Computed values

| crystal | space group | system | functional | remark | result | experiment |
|---|---|---|---|---|---|---|
| rock-salt SrSe | Fm-3m | - | r²SCAN | - | melting point 2444 K | melting point = 1873 K (phase diagram) |
| Fe2Ni | Fm-3m | - | PBEsol | - | volume 13.1 Å³/atom | - |
| ordered In0.5GaAl0.5O3 | R3 | - | PBE+D3 | doubtful: it includes the strain energy of another functional's geometry | formation energy -2.06 eV/atom | - |
| WS2 | - | 2D sheet | GFN1-xTB (tight binding) | - | hole mass (harmonic mean over directions) 0.667 m_e | - |
| ordered Hf0.25Ti0.75Si | Pmm2 | - | PBE | - | density of states within about 0.2 eV of the Fermi level 0.550 states/eV per atom | - |
| rock-salt CdS | - | - | PBE+D3(BJ) | - | volume 20.0 Å³/atom | CdS (F-43m): volume = 24.81 Å³/atom (diffraction) |
| In2AlSb3 | Imm2 | - | PBEsol | - | volume 32.6 Å³/atom | - |
| ordered Sn0.5Ge0.5 | P6_3/mmc | at 4 GPa | PBE | - | calculated band gap 0.00 eV | - |
| TiO2 | - | sheet | PBE | - | ionization potential 8.30 eV | - |
| PdNi3Si8 | Cmmm | - | PET-OMat-S (machine-learned potential) | - | bulk modulus 137 GPa | - |
| ordered In0.25Ga0.5Al0.25P | Amm2 | -2% biaxial strain in the (100) plane | GFN1-xTB (tight binding) | - | volume 22.4 Å³/atom | - |
| Si4Ge3C | P-43m | +3% biaxial strain in the (111) plane, other dimensions held | GFN1-xTB (tight binding) | - | calculated band gap 0.00 eV | - |
| FeCo2Si | Fm-3m | - | PBE | - | formation energy -0.36 eV/atom | formation enthalpy = -154 kJ/mol (powder, 298 K, high-temperature direct synthesis calorimetry) |
| Si5CGe4 | Imm2 | +1.5% biaxial strain in the (001) plane | PBEsol | - | lattice constant a 3.788 Å; lattice constant b 19.11 Å; lattice constant c 5.202 Å; density 3.906 g/cm³; mean distance to the nearest neighbour 2.211 Å; shortest distance from Si to its first shell of neighbours 1.915 Å | - |
| Ga5AlP4As2 | Cm | - | PBEsol | - | lattice constant a 16.98 Å; lattice constant b 3.900 Å; lattice constant c 7.803 Å; density 4.288 g/cm³; mean distance to the nearest neighbour 2.371 Å; β of the conventional cell 103.3 ° | - |
| ZnTiIr2 | Fm-3m | -2.4% biaxial strain in the (111) plane | PET-OMAD-S (machine-learned potential) | - | lowest optical phonon at the zone centre (negative if imaginary) 167.8 cm⁻¹ | - |
| CrPS4 | - | sheet | rSCAN | - | electron affinity 4.88 eV | - |
| Mn3AgN | P-4m2 | +2% biaxial strain in the (001) plane | PBEsol | - | lattice constant a 3.988 Å; lattice constant c 3.750 Å; density 7.984 g/cm³; mean distance to the nearest neighbour 2.086 Å; shortest distance from Ag to its first shell of neighbours 2.692 Å; longest distance from Ag to its first shell of neighbours 2.820 Å | - |
| Ag4Br3Cl | Pm-3m | - | PBE | - | volume 24.3 Å³/atom | - |
| MnPt | P4/mmm | - | PET-OMat-S (machine-learned potential) | not the ground state | elastic constant C44 88.84 GPa; Poisson's ratio (Hill average) 0.294; longitudinal speed of sound in a polycrystal 4.093 km/s; transverse speed of sound in a polycrystal 2.212 km/s; elastic Debye temperature 298.1 K | - |
| GeSe | Cmcm | - | LDA | - | formation energy -0.21 eV/atom | GeSe (Pnma): formation enthalpy = -50.3 kJ/mol (298.15 K, fluorine combustion calorimetry) |
| hcp Ni | P6_3/mmc | -0.8% uniaxial strain along [1-100] | MEAM (force field) | - | volume 10.9 Å³/atom | unstrained Ni (Fm-3m): volume = 10.94 Å³/atom (293 K, diffraction) |
| Zn3P2 | Pn-3m | on the lattice of Zn3As2 | PBE+D3 | doubtful | density of states within about 0.2 eV of the Fermi level 0.148 states/eV per atom | - |
| PbZnSe2 | P3m1 | at 2 GPa | PBE | - | change in volume -5.426 % | - |
| Si2CGe | P3m1 | at 16 GPa | LDA | - | density of states within about 0.4 eV of the Fermi level 0.242 states/eV per atom | - |
| NaMnZn2F7 | Imma | - | PBE+U | - | formation energy -2.76 eV/atom | - |
| face-centered cubic Zr | - | - | PBEsol | - | volume 22.2 Å³/atom | Zr (Im-3m): volume = 23.72 Å³/atom (diffraction) |
| Ti4V2CN | P-3m1 | - | SevenNet-0 (machine-learned potential) | - | lowest optical phonon at the zone centre (negative if imaginary) 46.43 cm⁻¹ | - |
| Ge4SSe2Te | Pm | -1.5% uniaxial strain along [010] | B3PW91 | - | calculated band gap 1.43 eV | - |
| double perovskite Cs2AgSbCl6 | Fm-3m | - | PBE | without LO-TO splitting | highest zone-center phonon 252 cm-1 | highest zone-centre phonon = 288 cm⁻¹ (powder, Raman) |
| GeBiGaS4 | I-4m2 | at 1 GPa | PET-OMat-S (machine-learned potential) | - | volume 21.9 Å³/atom | - |
| LiReO4 | Fd-3m | - | r²SCAN | without LO-TO splitting | highest zone-center phonon 1019 cm-1 | - |